[PBE] Au2InSb2Sn [R3m, No. 160], ε_[0001] = -0.75%, uniaxial: V/N = 26.3 Å^3/atom
[PBEsol] HfN2Ti [P-6m2, No. 187]: V/N = 10.4 Å^3/atom
[PBE] N5Nb2TaV2 [R3m, No. 160], under an applied pressure of 4 GPa: a = 3.033 angstrom, length of lattice vector c = 37.22 angstrom, density = 9.051 g/cm³, mean NN distance = 2.131 angstrom
[PET-MAD-S 1.6 (machine-learned potential)] MgN2Sn [R3m, No. 160]: V/N = 14.1 Å^3/atom
[PBE+D3] AlGa3N4 [Pm] (remark: doubtful: it includes the strain energy of another functional's geometry): E − E(Cm order, 42% unlike pairs) = -0.758 meV/atom
[PET-OMAD-S (machine-learned potential)] N5Nb2Ta2V [C2/m, No. 12]: lowest optical-branch frequency at the BZ center (negative for an imaginary mode) = -151.2 cm^-1
[PBE] Ge2V3C3Sn2 [P3m1]: ΔHf = 0.68 eV atom⁻¹
[PBEsol+D3] Cu3Mg3Sb4 [P-43m, No. 215]: average DOS within approximately ±0.2 eV of the Fermi level = 0.455 states/eV per atom
[PET-OMAD-S (machine-learned potential)] GeSe4Sn, 2D sheet, -1.2% in-plane biaxial strain (remark: without LO-TO splitting): highest phonon wavenumber at q = 0 (without LO–TO splitting) = 274 cm^-1
[PBE] Ag5LiF6 [P-3m1], -1% biaxial strain in the (0001) plane: average DOS within approximately ±0.4 eV of the Fermi level = 0.074 states/eV per atom, E(ε) − E(0) = 0.735 meV/atom, average in-plane normal stress (+ tensile, − compressive) = -0.545 GPa
[PBEsol] hexagonal O3W [P6/mmm, No. 191]: bulk modulus = 186 GPa [measured: O3W (P21/c): bulk modulus 27 GPa]
[PBEsol] SnGeC [Imm2]: V/N = 17.2 Å^3/atom
[r2SCAN] Na [P63/mmc, No. 194]: calculated band gap Eg = 0.00 eV [measured: Na (phase not stated): band gap 0 eV (a metal, no gap)]
[r²SCAN+rVV10] GaBN2 [P-62m]: electron band mass = 0.40 m_0
[PBE+D3(BJ)] MoS8TaW2 [Pmm2, No. 25], ε_[100] = +0.8%, uniaxial: average DOS within approximately ±0.4 eV of the Fermi level = 0.218 states/eV per atom, E(ε) − E(0) = 0.710 meV/atom, σ (uniaxial, tension positive) = 1.721 GPa
[MACE-MPA-0 (machine-learned potential)] Mn2SeTe [P-4m2, No. 115] (remark: not the ground state): V/N = 29.6 Å^3/atom
[PBE] CdMgSSe [P3m1, No. 156]: lowest optical-branch frequency at the BZ center (negative for an imaginary mode) = 32.10 cm^-1
[PBEsol] SSe3SiSn, 2D sheet, -1.2% in-plane biaxial strain: E(ε) − E(0) = 3.850 meV/atom, average in-plane stress σ2D (+ tensile, − compressive) = -1.328 N/m
[PBEsol] AlN4Sc2Y [I-4m2, No. 119], ε_[100] = +1.5%, uniaxial: calculated band gap Eg = 0.30 eV
[LDA] PbTe2Zn [P-4m2, No. 115] (remark: doubtful: the gap is so narrow that the bands may be crossed or inverted): calculated band gap Eg = 0.10 eV
[PET-MAD-S 1.6+D3(BJ) (machine-learned potential)] WSSe [P-3m1]: V/N = 19.3 Å^3/atom
[revTPSS] O6SnSr2Ti [Fm-3m, No. 225], +2% (001) biaxial strain: calculated smallest valence-to-conduction band gap at the same k-point = 3.123 eV
[PBEsol] Zr2TiNbN4 [Pmmm] (remark: doubtful): ΔHf = -1.74 eV atom⁻¹
[PBEsol0] Mg2O6ScV [Cc, No. 9]: calculated band gap Eg = 4.31 eV
[PBEsol] Ti3MoN2 [Imm2], +1.5% uniaxial strain along [001]: calculated band gap Eg = 0.00 eV
[PBE] hcp Re: average DOS within approximately ±0.2 eV of the Fermi level = 0.872 states/eV per atom, average band velocity magnitude at EF = 5.343 10⁵ m/s
[r2SCAN] CdHgS4Zn2 [Cm, No. 8]: calculated band gap Eg = 1.29 eV
[HSE06] GeSSe, 2D sheet, +1% in-plane biaxial strain (remark: doubtful): VBM depth below vacuum = 6.67 eV
[WC] CSi [P3m1, No. 156]: V/N = 10.5 Å^3/atom [measured: CSi (R3m): volume 10.33 Å³/atom (diffraction)]
[vdW-DF-C09] Pb2Ti2P3Cl3 [P-6m2], at 1 GPa: average DOS within approximately ±0.2 eV of the Fermi level = 0.390 states/eV per atom
[PBEsol] GeSi4C5 [P3m1]: density = 3.819 g/cm³, mean NN distance = 1.895 angstrom, a = 3.109 angstrom, length of lattice vector c = 12.72 angstrom, mean Ge-site bond distance (CN = 4) = 1.942 angstrom
[PBEsol] Mg3O4Zn [Cmmm, No. 65], -2% (001) biaxial strain: lowest optical-branch frequency at the BZ center (negative for an imaginary mode) = 163.5 cm^-1